Co2ZrGe2 (space group I4/mmm) by PET-OMat-S (machine-learned potential) => volume per atom 14.7 Å3/atom
Sr2FeO2F2 (space group I4/mmm) by r2SCAN (remark: without LO-TO splitting) => maximum zone-center phonon frequency (no LO-TO splitting) 480 1/cm
CoAu2CuSn2 (space group Immm), -1.5% axial strain in the [100] direction by HSE06 (remark: not the ground state) => calculated band gap E_g 0.00 eV
Cd5Se3Te2 (space group Imm2), -0.8% biaxial strain in the (010) plane by DD-r2SCANH+SOC => calculated lowest direct band-gap energy E_dir 1.445 eV [expt.: CdSe0.6Te0.4 (hexagonal, P63mc): band gap 1.55 eV (film, optical absorption)]
RuCu (space group Pmma) by HSE12 => calculated band gap E_g 0.00 eV
SbNO (space group Cc), (001) biaxial strain, ε = +1% by PET-OMat-S (machine-learned potential) (remark: without LO-TO splitting) => maximum zone-center phonon frequency (no LO-TO splitting) 814 1/cm
cubic Laves phase CaRh2 by r2SCAN => density ρ 7.737 g/cc, avg. NN distance r_NN 2.805 Å, a-axis length 7.502 Å, Ca-site bond length averaged over the 16 nearest neighbours 3.145 Å [expt.: a = 7.525 Å (C15)]
LiZrPdGa (space group I-4m2) by r2SCAN (remark: doubtful) => average high-frequency dielectric constant 19.41, orientationally averaged refractive index in the long-wavelength limit 4.406
AuInSb2 (space group P4/mmm) by LDA => calculated band gap E_g 0.00 eV
CdHg3ZnS5 (space group R3m) by r2SCAN => hole effective mass (harmonic mean over directions) 0.148 m₀
CdWN2 (space group P63mc), lattice fixed to that of ZnWN2 by PET-OMat-S (machine-learned potential) => lowest zone-center optical phonon frequency (negative if imaginary) -55.56 1/cm
ZrNbB4 (space group Immm) by r2SCAN => ρ(300 K) 8.0 μΩ cm